DFT (r2SCAN) run on gupeiite (Fe3Si), uniaxially strained by -1.5% along [111] finished: density of electronic states g(E) within roughly 0.2 eV on either side of the Fermi level = 0.709 states/eV per atom, mean carrier speed at the Fermi energy = 4.083 10⁵ m/s, spin polarisation of the electronic states near the Fermi level = -39.79 %, maximum local spin moment = 2.649 μ_B; vs measured: unstrained Fe3Si (DO3 ordered, Fm-3m): ordered moment 1.35 μB (for Fe, polarized neutron diffraction)
HSE12s run on C15H7Cl2N4O2 (space group P21/c) finished: calculated bandgap energy = 0.48 eV
SevenNet-l3i5 (machine-learned potential) run on Sc5Co4Ga (space group P4/mmm) finished: arithmetic mean of the Voigt and Reuss shear moduli = 26.00 GPa, E_VRH = 71.98 GPa, C11 = 158.7 GPa, C12 = 81.36 GPa, C13 = 82.22 GPa, C33 = 129.1 GPa
DFT (r2SCAN) run on Np (space group P4/nmm) finished: density of electronic states g(E) within roughly 0.2 eV on either side of the Fermi level = 1.836 states/eV per atom
PET-OMat-S (machine-learned potential) run on monoclinic CuAgHgSiSe2Te2 (space group C2, No. 5) finished: arithmetic mean of the Voigt and Reuss shear moduli = 16.50 GPa, E_VRH = 44.16 GPa, VRH Poisson's ratio = 0.338, polycrystalline longitudinal sound velocity = 3.326 km s⁻¹, polycrystalline transverse sound velocity = 1.646 km s⁻¹, θD from elastic constants = 181.8 K
DFT (r2SCAN) run on triclinic C16Co2F24Se8 (space group P-1, No. 2), in the unit cell of C16Co2F24S8 finished: maximum local spin moment = 0.976 μ_B
HSE06+D3(BJ) run on C2H2BClF3N (space group P-1), at 0.5 GPa finished: calculated bandgap energy = 6.39 eV
PET-OMat-S (machine-learned potential) run on ZrNi2Cu3 (space group P6/mmm) finished: arithmetic mean of the Voigt and Reuss shear moduli = 62.31 GPa, E_VRH = 164.0 GPa, C11 = 239.5 GPa, C12 = 114.1 GPa, C13 = 97.11 GPa, C33 = 243.1 GPa
HSE06+D3 run on triclinic C20H17ClN2O4 (space group P1, No. 1), external pressure of 8 GPa finished: calculated bandgap energy = 3.87 eV
DFT (r2SCAN) run on orthorhombic TiMnIrPt (space group Pmmm, No. 47) (remark: doubtful) finished: volume per atom = 14.6 A^3/atom
DFT-PBEsol run on monoclinic IrSi2 (space group C2/m, No. 12) finished: formation energy = -0.56 eV atom⁻¹
DFT (LDA) run on trigonal ordered CdSe0.5Te0.5 (space group P3m1, No. 156) finished: formation energy = -0.43 eV atom⁻¹
hybrid DFT (HSE06) run on monoclinic BeAg2SiS4 (space group C2, No. 5), C2 atomic arrangement finished: density ρ = 4.034 g/cm3, avg. NN distance rNN = 2.172 Å, unit-cell parameter a = 7.984 Å, unit-cell parameter b = 9.540 Å, unit-cell parameter c = 13.00 Å, angle β between the conventional lattice vectors a and c = 108.0 degrees
DFT (r2SCAN) run on rhombohedral Rb4CdAs2 (space group R-3m, No. 166), in the unit cell of K4CdAs2 finished: θD from elastic constants = 137.0 K
r2SCAN+SOC run on cubic ordered W0.5Mo0.5 (space group Fd-3m, No. 227) (remark: doubtful) finished: mean carrier speed at the Fermi energy = 4.943 10⁵ m/s
MS-B86bl run on tetragonal TiMo2Cu (space group P4mm, No. 99) finished: volume per atom = 14.8 A^3/atom
DFT-PBEsol run on trigonal Cs2NiTeO6 (space group P-3m1, No. 164) (remark: doubtful) finished: electron band mass = 5.21 m_e
GFN1-xTB (tight binding) run on monoclinic B5N3As2 (space group Cm, No. 8) finished: calculated bandgap energy = 1.83 eV
BEEF-vdW run on cubic PbHg3Te4 (space group P-43m, No. 215) finished: formation energy = -0.06 eV atom⁻¹
DFT (r2SCAN) run on beta-MoGe2 (space group I4/mmm), +1.5% uniaxial strain along [100] finished: unit-cell parameter c = 8.173 Å, density ρ = 8.794 g/cm3, avg. NN distance rNN = 2.664 Å, minimum distance from Mo to its nearest neighbors = 2.706 Å, longest Mo–neighbour distance in the first coordination sphere = 2.765 Å, mean lateral strain ε_lat = -0.300 %; vs measured: unstrained MoGe2 (β, I4/mmm): a = 3.313, c = 8.195 Å (X-ray diffraction); unstrained MoGe2 (β, MoSi2 type, I4/mmm): density 8.91 g/cm³ (calculated from X-ray cell)
DFT (r2SCAN) run on Mn6NiBi2 (space group P-62m) finished: volume per atom = 18.7 A^3/atom
MS2 run on L12 Pt3Ge (space group Pm-3m, No. 221) finished: volume per atom = 14.9 A^3/atom
DFT-PBEsol run on MgNi2TaO6 (space group R3) finished: calculated bandgap energy = 0.00 eV
DFT-PBEsol run on cubic CoNi5O8 (space group F-43m, No. 216) (remark: doubtful) finished: volume per atom = 9.3 A^3/atom
DFT (r2SCAN) run on orthorhombic HfCr2N (space group Immm, No. 71) finished: volume per atom = 13.5 A^3/atom
DFT-PBEsol run on Co7Al (space group Fm-3m) (remark: without LO-TO splitting) finished: highest Γ-point phonon frequency = 390 cm⁻¹
r2SCAN+D3(BJ) run on rhombohedral Te3As4 (space group R-3m, No. 166), uniaxially strained by -1.5% along [0001] finished: unit-cell parameter a = 3.978 Å, unit-cell parameter c = 78.28 Å, density ρ = 6.339 g/cm3, avg. NN distance rNN = 2.767 Å, minimum distance from As to its nearest neighbors = 2.597 Å, longest As–neighbour distance in the first coordination sphere = 2.960 Å
hybrid DFT (HSE06) run on orthorhombic OsRhPtNi (space group Pmmm, No. 47) finished: calculated bandgap energy = 0.00 eV
rev-vdW-DF2 run on NaHSe (space group Ama2) finished: arithmetic mean of the Voigt and Reuss shear moduli = 4.12 GPa, E_VRH = 10.85 GPa, highest Γ-point phonon frequency of the simulation cell = 2238 cm⁻¹, median of the energy distribution of optical transitions = 6.371 eV, total energy with respect to the P4/nmm structure = -19.18 meV atom⁻¹, VRH Poisson's ratio = 0.317
DFT (r2SCAN) run on NbNiGe (space group Pnma), +2% biaxial strain in the (001) plane, other dimensions held finished: avg. NN distance rNN = 2.474 Å, minimum distance from Nb to its nearest neighbors = 2.709 Å, longest Nb–neighbour distance in the first coordination sphere = 3.462 Å
TASK run on InSiTe3, two-dimensional structure, +3% in-plane biaxial strain finished: valence band maximum below the vacuum level = 5.72 eV
DFT (LDA) run on cubic LiScNiSi (space group F-43m, No. 216) finished: volume per atom = 12.5 A^3/atom